According to PET-MAD-S 1.6 (machine-learned potential), HfTaV [Imma] has a shear modulus (Hill average) of 59.57 GPa, a Young's modulus (Hill average) of 155.2 GPa, a Poisson's ratio (Hill average) of 0.303, a longitudinal speed of sound in a polycrystal of 4.098 km/s, a transverse speed of sound in a polycrystal of 2.180 km/s and an elastic Debye temperature of 276.1 K. According to r2SCAN, YPb2 [Cmcm] (-1.5% biaxial strain in the (100) plane) has a lattice constant a of 4.581 Å, a lattice constant b of 16.56 Å, a lattice constant c of 4.427 Å, a density of 9.953 g/cm³, a mean distance to the nearest neighbour of 3.181 Å and a shortest distance from Y to its first shell of neighbours of 3.222 Å. In the lab, YPb2 (Cmcm) shows a = 4.55, b = 16.46, c = 4.45 Å (diffraction, on the paper's own axes). According to PBEsol, AgIn₂Ga [Cm] has a calculated band gap of 0.0 eV. At the LDA level, CaZn2SiAs [I4mm] shows a volume of 18 Å³/atom.